Simulation summary

Bi2 S4 Sr1 (space group R3̄m) by r2SCAN+rVV10 => mean atomic volume 26.5 Å3/atom
lanthanum orthoantimonate (space group C2/c) by r2SCAN => magnetization M 0.00 Bohr magnetons per atom
magnesium imide (space group P4/nmm) by PBEsol's bands and phonons, by Fröhlich's formula => Fröhlich coupling constant α of the more strongly coupled carrier 1.9
titanium monotelluride (space group P6̄m2) by r2SCAN => mean atomic volume 21.2 Å3/atom; vs lab value: TiTe (P63/mmc): volume 20.34 Å³/atom (diffraction)
Cd1 In1 Li1 S2 (space group R3m) by r2SCAN => low-frequency dielectric constant 17.2
Sr5Ga5Si3H2 (space group R3m) by r2SCAN => ΔE_f -0.57 eV atom⁻¹
N4 Na1 Ti3 (space group C2/m) by PBEsol, quasi-harmonic to first order => average linear thermal expansion coefficient at 300 K (PBEsol) 12.2 10⁻⁶/K, mean linear CTE (300–1000 K, PBEsol) 14.2 10⁻⁶/K, average Grüneisen parameter at 300 K (PBEsol) 2.34
α-lithium aluminate (space group R3̄m) by r2SCAN+D4 => density 3.46 g/cm³, decomposition energy ΔE_d (compound minus competing phases) -87 meV atom⁻¹; vs lab value: density 3.4 g/cm³ (α, theoretical density)